Calculated properties

| compound | symmetry | case | method | remark | result | measured |
|---|---|---|---|---|---|---|
| ordered TaSi₀.₇₅Ge₀.₂₅ | Pmmm | at p = 10 GPa | DFT (PBE) | - | DOS within ~0.2 eV of EF 0.401 states/eV per atom | - |
| tetradymite-type Sb₂SeTe₂ | R3̄m | uniaxial strain ∥ [112̄0]: +2.25%, transverse dimensions constant | SevenNet-0+D3(BJ) (machine-learned potential) | - | E_strain 3.003 meV/atom; stress along the uniaxial loading direction (positive for tension) 1.386 GPa | - |
| ordered Ge₀.₅Si₀.₅O₂ | Cmmm | - | RPBE | doubtful: it includes the strain energy of another functional's geometry | formation energy per atom -1.80 eV atom⁻¹ | - |
| 4H-SiC | P63mc | started as P63mc (form 1) | WC | doubtful: it includes the strain energy of another functional's geometry | E − EZB -1.01 meV/atom | - |
| Li5NCl2 | R-3m | - | PET-MAD-S 1.6+D3(BJ) (machine-learned potential) | without LO-TO splitting | maximum zone-center phonon frequency (no LO-TO splitting) 712 cm⁻¹ | - |
| ZrTaTi₂Ge₂Si₆ | C2 | - | DFT (PBEsol) | - | mean atomic volume 14.9 Å³ per atom | - |
| Ge₂PBr | - | 2D sheet, biaxial in-plane strain ε = +1.2% | DFT (LDA) | - | calculated energy band gap 1.00 eV | - |
| ordered Sn₀.₆₂₅Ge₀.₃₇₅ | Cm | - | DFT (PBEsol) | - | formation energy per atom 0.05 eV atom⁻¹ | - |
| InLiO | P4₂22 | - | DFT (PBE) | - | lattice parameter along the a axis 6.460 angstrom; unit-cell parameter c 4.974 angstrom; ρ 4.408 g cm⁻³; nearest-neighbor distance averaged over all atoms 1.979 angstrom; shortest In–X distance (X in the first shell) 2.299 angstrom; longest In bond length in the first coordination shell 2.299 angstrom | - |
| MoVS₄ | P6̄m2 | at p = 0.5 GPa | rev-vdW-DF2 | - | DOS within ~0.2 eV of EF 0.347 states/eV per atom; spin polarization near the Fermi level -35.30 %; largest atomic spin magnetic moment 0.653 μ_B | - |
| CuIn | R3̄m | - | DFT (r2SCAN) | - | DOS within ~0.2 eV of EF 0.353 states/eV per atom; ⟨vF⟩ 12.32 10⁵ m/s | - |
| ordered LiTa₀.₅Nb₀.₅O₃ | R3 | - | PBE0@PBE | - | calculated energy band gap 6.15 eV | - |
| In₂AlAsSb₂ | P3m1 | - | MACE-MPA-0 (machine-learned potential) | - | formation energy per atom -0.17 eV atom⁻¹ | - |
| Co₆AgNi | P6̄m2 | - | LAK | - | DOS within ~0.2 eV of EF 0.477 states/eV per atom; spin polarization near the Fermi level -50.49 %; largest atomic spin magnetic moment 1.991 μ_B | - |
| LaCuOSe | P4/nmm | -1% uniaxial strain along [100] | WC | - | calculated direct gap Eg,dir 1.439 eV | unstrained LaCuOSe (P4/nmm): band gap = 2.8 eV (powder, diffuse reflectance absorption edge) |
| Ag₆SiMoO₈ | R3 | biaxially strained by +2.25% in the (101̄0) plane, cell otherwise fixed | PET-OMat-S (machine-learned potential) | - | E_strain 5.620 meV/atom; average of the two in-plane principal stresses (tension taken as positive) 2.359 GPa | - |
| Li₂MgNb₂O₇ | I4/mmm | - | DFT (PBE) | - | calculated direct gap Eg,dir 2.120 eV | - |
| RbBSe₃ | P2₁/c | - | DFT (PBEsol) | - | directionally averaged hole effective mass (harmonic mean) 1.027 m_0 | - |
| Pt₂BeGa | Fm3̄m | - | DFT (PBE) | - | formation energy per atom -0.52 eV atom⁻¹ | - |
| ordered Cs₀.₅Rb₀.₅Cl₀.₇₅Br₀.₂₅ | P4mm | - | B3LYP | - | calculated energy band gap 6.14 eV | - |
| ordered Hg₀.₅Zn₀.₅S | R3m | (0001) plane strained biaxially by +3% | PET-OMat-S (machine-learned potential) | without LO-TO splitting | maximum zone-center phonon frequency (no LO-TO splitting) 297 cm⁻¹ | - |
| TiSiC₂ | P3m1 | (0001) plane strained biaxially by +1% | DFT (r2SCAN) | - | E_strain 2.888 meV/atom; average of the two in-plane principal stresses (tension taken as positive) 3.893 GPa | - |
| InGa2YN4 | P3m1 | - | PET-MAD-S 1.6 (machine-learned potential) | without LO-TO splitting | maximum zone-center phonon frequency (no LO-TO splitting) 681 cm⁻¹ | - |
| ordered ZnS₀.₅Te₀.₅ | P3m1 | - | DFT (LDA) | - | lowest zone-center optical phonon frequency (negative if imaginary) 49.66 cm⁻¹ | - |